DFT results

compound  symmetry  case  experiment  theory  remark  result
Magnéli phase W10O29  -  -  -  HSE  -  site-resolved spin magnetic moment of W 0.00 μB
tetragonal Nb5Ge3  -  -  -  PET-MAD (a learned potential that was trained on r2SCAN), at its own relaxed structure and not DFT's  -  average volume per atom 17 A^3/atom
halite (NaCl)  -  -  formation enthalpy -411 kJ/mol, or -2.13 eV/atom (298 K, bomb calorimetry)  vdW-DF3-opt2  -  heat of formation -2.0 eV/atom
CaNb2O6  Pbcn  -  a = 14.94, b = 5.73, c = 5.22 Å (single crystal, single-crystal X-ray photographs, on the paper's own axes)  optB86b-vdW  -  lattice constant a 14.998 angstrom; cell parameter along the b axis 5.770 angstrom; unit cell dimension c 5.224 angstrom
Th3Si2  P4/mbm  -  -  r2SCAN0  -  total magnetic moment per atom 0.0 μ_B/atom
delafossite PdCoO2  -  -  a = 2.83, c = 17.743 Å (delafossite)  PBE+D3  -  lattice constant a 2.836 angstrom; unit cell dimension c 17.769 angstrom
NaCl-type HfC  -  -  formation enthalpy -208 kJ/mol, or -1.08 eV/atom (NaCl-type)  revPBE+D3  -  heat of formation -1.0 eV/atom
VEuO4  I41/amd  -  -  AM05  -  total magnetic moment per atom 1.0 μ_B/atom
Cu2O5S  C2/m  -  volume 11.94 Å³/atom (diffraction)  GGA-PBEsol  -  average volume per atom 12 A^3/atom
tetragonal ErPO4  -  -  formation enthalpy -1985 kJ/mol (powder, 298 K, oxide-melt drop solution calorimetry)  SCAN  -  heat of formation -3.3 eV/atom
o-FeLuO3  -  -  -  r2SCAN+rVV10  -  heat of formation -2.8 eV/atom
scheelite-type MoBaO4  I41/a  -  bulk modulus 56 GPa (scheelite, high-pressure synchrotron powder X-ray diffraction)  r2SCAN, under hydrostatic pressure  -  B0 63 GPa
Sn3Zr5  P63/mcm  -  -  PET-OMATPES (a learned potential that was trained on r2SCAN), at its own relaxed structure and not DFT's  -  average volume per atom 23 A^3/atom
rock-salt EuSe  Fm-3m  -  ordered moment 6.96 μB (NaCl type, for Eu, extrapolated to 0 K)  r2SCAN+D4  -  site-resolved spin magnetic moment of Eu 6.84 μB
CuF  F-43m  -  -  B3LYP  -  calculated bandgap 0.8 eV
VGdO4  I41/amd  -  -  vdW-DF3-opt2  -  calculated bandgap 2.9 eV
AlTa4C3 MAX phase  -  -  bulk modulus 261 GPa (powder, anvil cell compression)  PET-OMat, Reuss's bound at 300 K, on a structure that the potential relaxed and DFT didn't  -  B0 225 GPa
scheelite-type MoSrO4  I41/a  -  highest zone-centre phonon 888 cm⁻¹ (spontaneous Raman)  vdW-DF-cx  without LO-TO splitting  ω_max(Γ) 879 cm-1
Mn2SrAs2  P-3m1  -  -  SCAN  -  heat of formation -0.8 eV/atom
zinc-blende CuBr  -  -  highest zone-centre phonon 135 cm⁻¹ (77 K, inelastic neutron scattering)  AM05  without LO-TO splitting  ω_max(Γ) 135 cm-1
cubic TaKO3  -  using the r²SCAN-relaxed structure  smallest direct gap 4.35 eV (single crystal, spectroscopic ellipsometry)  G0W0@HSE06  -  calculated smallest direct band-gap energy Eg,dir 4.98 eV
AuCu3-type In3Yb  -  -  volume 24.60 Å³/atom (diffraction)  rev-vdW-DF2  -  average volume per atom 25 A^3/atom
IrO2  P42/mnm  -  formation enthalpy -240.2 kJ/mol  optB88-vdW  -  heat of formation -1.0 eV/atom
Ag2NbS8P2  Pnma  -  -  revPBE+D3  -  calculated bandgap 1.4 eV